DFT results

r2SCAN+rVV10 gives triclinic AlInZnTeSe3 in P1 a calculated lowest direct bandgap including spin-orbit interaction of 1.65 eV.
r2SCAN+rVV10 gives trigonal Bi2CaSr2 in P-3m1 a calculated lowest direct bandgap including spin-orbit interaction of 0.36 eV.
r2SCAN gives monoclinic ThK4O4 in C2/m a calculated lowest direct bandgap including spin-orbit interaction of 1.76 eV.
r2SCAN gives triclinic bismuth oxide (Bi2O3) in P1 a calculated lowest direct bandgap including spin-orbit interaction of 1.82 eV. Experiment gives Bi2O3 (β, tetragonal, P-421c) a band gap of 2.58 eV.
r2SCAN gives Cs3ReO5 in Cmcm a calculated lowest direct bandgap including spin-orbit interaction of 3.03 eV.
r2SCAN predicts that monoclinic BaSi2TeO8 in C2/m has a calculated lowest direct bandgap including spin-orbit interaction of 3.54 eV.
r2SCAN predicts that CaSnN2 in I-42d has a calculated lowest direct bandgap including spin-orbit interaction of 1.71 eV. In the lab, CaSnN2 (R-3m) shows a band gap of 2.3 eV (UV-vis diffuse reflectance).
r2SCAN+rVV10 predicts that monoclinic SnLiKS2 in C2/m has a calculated lowest direct bandgap including spin-orbit interaction of 2.00 eV.
r2SCAN+rVV10 predicts that K2ThS3 in C2/m has a calculated lowest direct bandgap including spin-orbit interaction of 3.36 eV.
r2SCAN gives BaSnF6 in R-3m a calculated lowest direct bandgap including spin-orbit interaction of 6.12 eV.
r2SCAN gives trigonal ordered Mg0.5Hg0.5S in P3m1 a calculated lowest direct bandgap including spin-orbit interaction of 1.13 eV.
r2SCAN+rVV10 gives trigonal Hg2CaCs3Cl9 in P-3m1 a calculated lowest direct bandgap including spin-orbit interaction of 1.70 eV.
r2SCAN+rVV10 gives tetragonal In4TlCl5 in I4/m a calculated lowest direct bandgap including spin-orbit interaction of 1.43 eV.
r2SCAN gives trigonal WSnSrO6 in P-31c a calculated lowest direct bandgap including spin-orbit interaction of 3.14 eV.
r2SCAN+rVV10 predicts that orthorhombic Tl5SbSe4Cl2 in Amm2 has a calculated lowest direct bandgap including spin-orbit interaction of 0.97 eV.
r2SCAN+rVV10 predicts that monoclinic C11H8HgI3N3O in C2/m has a calculated lowest direct bandgap including spin-orbit interaction of 2.18 eV.